First-principles data

titanium diselenide (P6₃mc) by rVV10 => V/N 22.8 A^3/atom [experimental value: TiSe2 (P-3m1): volume = 21.60 Å³/atom (diffraction)]
Rb₂Li₂ZnCdSe₄ (C222) by MACE-MPA-0+D3(BJ) (machine-learned potential) => arithmetic mean of the Voigt and Reuss shear moduli 15.13 GPa, Young's modulus E in the Hill approximation 37.85 GPa, ν_H 0.251, v_L (polycrystal) 3.184 km/s, transverse sound velocity v_t of the polycrystalline aggregate 1.837 km/s, Debye temperature from elastic wave velocities 207.3 K
scandium sesquisulfide (Pnma) by DFT-HSE06 => E_f -2.04 eV/atom [experimental value: Sc2S3 (Fddd): formation enthalpy = -1171.5 kJ/mol, or -2.4284 eV/atom (298 K)]
intermetallic LiCu₃ (Pm3̄m), +2.4% shear deformation between [110] and [001] by DFT-PBEsol (remark: without LO-TO splitting) => highest optical phonon frequency at Γ 447 cm⁻¹
cadmium mercury zinc sulfide (Cd₄HgZnS₆) (P3m1) by Stillinger-Weber (force field) => elastic stiffness coefficient c44 33.41 GPa, ν_H 0.268, v_L (polycrystal) 4.758 km/s, transverse sound velocity v_t of the polycrystalline aggregate 2.677 km/s, Debye temperature from elastic wave velocities 307.7 K
strontium silver germanide (SrAgGe₃) (Fmm2) by WC => V/N 21.5 A^3/atom
TiNiPtAl (F-43m) by PET-OMat-S (machine-learned potential) => V/N 14.2 A^3/atom
lead germanide (PbGe₃) (Cmcm) by DFT-r2SCAN => E_f 0.15 eV/atom
Sr2SSe (P4/mmm), -1.5% biaxial strain in the (110) plane by RS-DDH => computed smallest direct gap 3.546 eV
barium niobium tin oxide (Ba₂NbSnO₆) (P4/mmm) by MACE-MPA-0 (machine-learned potential) => E_f -2.62 eV/atom
CdBe₃S₂Te₂ (Pm) by DFT-HSE06 => density 4.553 g/cc, ⟨d_NN⟩ 2.231 Å, length of lattice vector a 6.756 Å, b-axis length 3.875 Å, lattice parameter c 6.811 Å, lattice angle β of the conventional cell 110.2 °
barium nickel phosphide (BaNi₂P₂) (I4/mmm) by AM05 => near-Fermi-level density of states (DOS, window half-width ≈ 0.2 eV) 0.718 states/eV per atom
chromium hafnium tungsten nitride (CrHfWN₃) (P3m1), cell parameters taken from CrTiWN₃ by PET-OMat-S (machine-learned potential) => min. optical phonon freq. at Γ (imag. as negative) 112.8 cm⁻¹
GdCoGe3 (Fmm2) by DFT-HSE06 => net magnetic moment μ 1.38 μ_B/atom
barium strontium gallium oxide (BaSrGa₄O₈) (P3̄1m) by DFT-HSE06 => density 5.128 g/cc, ⟨d_NN⟩ 1.968 Å, length of lattice vector a 5.391 Å, lattice parameter c 8.128 Å, ⟨d_NN⟩ (Ga site, 4-fold coordination) 1.839 Å
intermetallic Ti₂WCu₆ (P6/mmm) by DFT-PBEsol => near-Fermi-level density of states (DOS, window half-width ≈ 0.2 eV) 0.373 states/eV per atom, arithmetic mean of the Voigt and Reuss shear moduli 84.65 GPa, Young's modulus E in the Hill approximation 219.5 GPa, elastic stiffness coefficient c11 330.2 GPa, elastic stiffness coefficient c12 120.2 GPa, elastic stiffness coefficient c13 92.94 GPa
cadmium mercury zinc telluride (CdHgZn₂Te₄) (I4̄) by DFT-HSE06 => CBM effective mass 0.09 m₀
Hf2CrN (R-3m) by PET-OMat-S (machine-learned potential) (remark: without LO-TO splitting) => highest optical phonon frequency at Γ 454 cm⁻¹
A15 vanadium-gallium, cell parameters taken from V₃Al by DFT-HSE06 (remark: doubtful) => largest atomic spin magnetic moment 0.536 Bohr magnetons
Zr₄S₂Se₅Te (P3m1) by optB88-vdW => near-Fermi-level density of states (DOS, window half-width ≈ 0.4 eV) 0.234 states/eV per atom
Pb₄SiGe₅ (Cm) by DFT-r2SCAN => min. optical phonon freq. at Γ (imag. as negative) 32.02 cm⁻¹
FrCs₂I₃F₆ (C2/m) by r2SCAN+D4 => average high-frequency dielectric constant 2.700, static refractive index n(0) averaged over directions 1.643
Mg3Rh2Au (Cmmm) by DFT-r2SCAN => dimensionless electron–phonon coupling λ_el-ph 0.106, electronic mean free path ℓ at 300 K 36.60 nm
iron aluminum silicide (FeAl₂Si) (P6₃/mmc) by rMS-RPBEl => E_f -0.29 eV/atom